C-type Lu2O3 was studied in r2SCAN, at 300 K with vibrations, where its volume equals 14.0 Å³ per atom. In experiments on Lu2O3 (Ia-3), the volume is 14.04 Å³/atom (diffraction).
LaVO4 (space group P21/c) was studied in RPBE, where its lattice constant a equals 6.826 Å, its lattice constant b equals 7.413 Å, its lattice constant c equals 8.585 Å and its cell angle β equals 125.30 degrees. Experimentally, it has b = 7.276, c = 6.724 Å (monoclinic monazite, 300 K, P21/n setting, powder XRD, on the paper's own axes).
CdI2-type CoI2 was studied in HSE06+D3 (remark: D3 may have made this false), where its calculated band gap equals 2.65 eV.
GdAs (space group Fm-3m) was studied in HSEsol, where its energy of formation equals -1.74 eV per atom. Experimentally, it has a formation enthalpy of -74.4 kcal/mol, or -1.61 eV/atom (NaCl structure).
Within PBE+D3, cubic Laves phase GdAl2 is found to have a bulk modulus of 82 GPa. Measurements on it find a bulk modulus of 75.3 GPa.
Within optB88-vdW, forsterite (Mg2SiO4) (space group Pnma) is found to have an energy of formation of -3.08 eV per atom. Experiment gives it a formation enthalpy of -2174 kJ/mol (298 K).
NaInO2 (space group R-3m) (at the r2SCAN geometry) was studied in r2SCAN with independent particles and HSE06's gap, where absorption reaches 1 per μm (remark: by direct transitions alone, 0.45 eV above the indirect gap), where its calculated optical gap equals 4.05 eV. When NaInO2 (R-3m) is measured, the band gap is 3.9 eV (powder).
Within HSE06, Ruddlesden–Popper Sr3Ti2O7 (space group I4/mmm) is found to have a calculated least direct gap of 3.76 eV.
Within AM05, CsDyCdSe3 (space group Cmcm) is found to have a lattice constant a of 4.239 Å, a lattice constant b of 16.183 Å and a lattice constant c of 11.012 Å. As measured, CsDyCdSe3 (Cmcm) has a = 4.242, b = 15.827, c = 11.083 Å (153 K, diffraction, on the paper's own axes).
perovskite KCuF3 (space group I4/mcm) was studied in vdW-DF-cx, where its net moment equals 0.00 μB per atom.
åkermanite (Ca2MgSi2O7) was studied in r2SCAN+rVV10, where its elastic constant C33 equals 169 GPa, its elastic constant C44 equals 31.6 GPa and its elastic constant C66 equals 63.6 GPa. In experiments on it, the C33 is 151 GPa (295 K, piezoelectric resonance), the C44 is 30 GPa (295 K, piezoelectric resonance) and the C66 is 54 GPa (295 K, piezoelectric resonance).
pyrochlore Nd2Zr2O7 was studied in r2SCAN0 (remark: 4f levels left out), where its calculated least direct gap equals 6.36 eV.